Compound, Space group, System, Method, Remark, Result, observed
NbCoTe2, #14, -, GGA-PBE, -, density of states within about 0.4 eV of the Fermi energy 0.819 states/eV per atom, -
MgAg3, -, "(100) film, about 8 Å thick, with Zn for the outermost Mg", revPBE, doubtful, density of states within about 0.2 eV of the Fermi energy 0.340 states/eV per atom, -
PtPdSi, #216, -, GGA-PBE, -, lattice parameter a 5.734 Å, -
Ge3Si3N8, C2, "B substituting for Ge (site 1 of 2), 1 in 6", SCAN, doubtful: it includes the strain energy of another functional's geometry, substitution energy -0.16 eV, -
GeSb2Se2Te2, -, "neutral Ge-on-Sb antisite (next to 6 Te) in a sheet, 28-atom cell", GGA-PBEsol, doubtful, total spin moment per cell 0.001 μ_B; maximum local spin moment 0.000 μ_B, -
TiCu, Pnma, "(100) surface, 5.2 Å film", r2SCAN meta-GGA, -, work function 3.45 eV, -
MgZnIn4S8, F-43m, -, GGA-PBE, -, calculated density 4.236 g/cm^3; ⟨dNN⟩ 2.499 Å; lattice parameter a 10.81 Å; mean Mg–neighbor distance (4 nearest neighbors) 2.469 Å; mean Zn–neighbor distance (4 nearest neighbors) 2.427 Å, -
Ga3PAsSb, #156, -, HSE06 hybrid DFT, -, calculated Eg^dir 0.454 eV, -
Bi2GeO5, #36, "neutral F interstitial (F(i)), calculated in a cell of 32 atoms", HSE06 hybrid DFT, -, calculated widest band gap in the vicinity of the Fermi level 2.804 eV; calculated E_LUMO − E_HOMO 0.978 eV; total spin moment per cell 1 μ_B; maximum local spin moment 0.299 μ_B, "Bi2GeO5 (orthorhombic, Cmc21): optical gap = 3.35 eV (powder, nanostructure, from absorption edge near 370 nm, nanosheet microflowers, UV-vis diffuse reflectance)"
TiVO4, #11, -, GGA-PBE, -, magnetization M 0.17 Bohr magnetons per atom, -
MgCd2ZnS4, #156, "neutral vacant S site (Va(S)) (next to 1 Cd and 3 Mg), calculated in a cell of 32 atoms", HSE06@PBE, -, calculated widest band gap in the vicinity of the Fermi level 2.438 eV; calculated E_LUMO − E_HOMO 2.438 eV, -
1T-TaS2, P-3m1, "sheet, 2 layers", PBE+D3(BJ), -, work function 5.09 eV, TaS2 (P-3m1): work function = 5.2 eV
Ga2AlAs2Sb, #44, -, GGA-PBE, -, average volume per atom 25.8 Å^3/atom, -
SbInSeTe2, -, "neutral Te-on-Se antisite in a sheet, 35-atom cell", r2SCAN meta-GGA, doubtful, IP 4.89 eV, -
InS, #160, "sheet, 4 layers thick", PBE+D3(BJ), -, cleavage energy Ecl 0.31 J/m², -
Y4SbAsS3, #187, -, r2SCAN meta-GGA, -, maximum phonon frequency at Γ (simulation cell) 353.2 cm⁻¹; ΔH_mix relative to Y4As2S3 (P-6m2) and Y4Sb2S3 (P-6m2) 24.04 meV/atom, -